Calculated properties

Mg2Cd2STe3 (Cm), (010) surface, 4.4 Å film | HSE06 | calculated band gap 3.3 eV
Mg2Cd4SeS4Te (Cm, #8) | HSE06 | calculated band gap 1.9 eV
BiNO4 (Aem2, #39), two-dimensional structure, 1 layer | HISS+SOC | calculated band gap 4.3 eV
UNI (P4/nmm, #129), two-dimensional structure, 1 layer | MS1 (remark: doubtful) | calculated band gap 0.0 eV
ScTeSe4 (C2/m, #12), two-dimensional structure, 1 layer | HSE06+D3(BJ) | calculated band gap 0.0 eV
Hf2NiC (Cmcm), (110) surface, 13.1 Å film | HISS | calculated band gap 0.0 eV
BaPdO3 (C2/m, #12), (100) surface plane, 9.7 Å film | HISS | calculated band gap 4.1 eV
HfSn2S4Se2 (C2/m), sheet, 3 layers | HSE06+D3(BJ) | calculated band gap 1.3 eV
MgPd8 (I4/mmm, #139), (100) surface plane, 8.2 Å film | PBEsol | calculated band gap 0.0 eV
LaSnSe (P4/nmm, #129), (100) surface plane, 16.7 Å film | HSE12 | calculated band gap 0.0 eV
monoclinic Cu2SiS3 (Cc), (010) surface, 11.0 Å film | HSE06 | calculated band gap 1.6 eV [measured: bulk Cu2SiS3 (Cc): band gap 2.56 eV (powder)]
Ti4W (P2_1/m, #11), (010) surface plane, 4.6 Å film | HISS | calculated band gap 0.0 eV
Mg3RhPt2 (P-3m1), (10-10) surface, 11.4 Å film | r2SCAN+SOC | calculated band gap 0.0 eV
Rh4NiZn (C2/m, #12), (010) surface plane, 7.9 Å film | r2SCAN+rVV10 | calculated band gap 0.0 eV
V2MoMn (Fm-3m), (110) surface, 4.2 Å film | r²SCAN | calculated band gap 0.0 eV
SrPt2Zn4 (P4_2/mnm, #136) | GAM | calculated band gap 0.0 eV
Nb3VMo2Si4 (Amm2, #38) | LDA | calculated band gap 0.0 eV
ordered In0.2Ga0.2Al0.6Sb (R3m, #160) | HSE06 | calculated band gap 0.8 eV
V7Ru5 (Cmmm, #65), (010) surface plane, 18.9 Å film | HSE06 | calculated band gap 0.0 eV
MgYScAl (F-43m), (110) surface, 7.5 Å film | HSE06 | calculated band gap 0.0 eV
ZrTiPd (I4mm, #107), (110) surface plane, 11.2 Å film | optPBE-vdW | calculated band gap 0.0 eV
Pt7ZnCu (P312, #149) | r²SCAN | calculated band gap 0.0 eV
BaPd2Ge (P63/mmc) | r2SCAN+D3(BJ)+SOC | calculated band gap 0.0 eV
ZrCu3 (P63/mmc), (0001) surface, 6.3 Å film | r2SCAN+SOC | calculated band gap 0.0 eV
Ti2Nb2CN3 (P4/mmm, #123), (110) surface plane, 8.6 Å film | HSE06 | calculated band gap 0.0 eV
MgLaPd2Ge2, film with its surfaces parallel to the (10-10) planes, about 8 Å thick (on the ordered crystal's own axes), with Ag for the outermost Pd | TM | calculated band gap 0.0 eV
SrCo2GeP (I4mm, #107), (100) surface plane, 7.5 Å film | HLE17 | calculated band gap 0.0 eV
Mg5In2Ga (I4/mmm), (100) surface, 4.5 Å film | PBEsol | calculated band gap 0.0 eV
BeCdO2 (I-42d, #122) | HSE06 | calculated band gap 2.9 eV
CsHg2GaTe4 (I222, #23) | PBEsol+D3 | calculated band gap 1.3 eV
β-TaNO (P2_1/c, #14), (110) surface plane, 3.5 Å film | LDA | calculated band gap 1.7 eV [measured: bulk TaNO (P21/c): band gap 2.5 eV (approximate value)]
Ti2Pd3 (Cmcm, #63), (100) surface plane, 21.1 Å film | HSE06 | calculated band gap 0.0 eV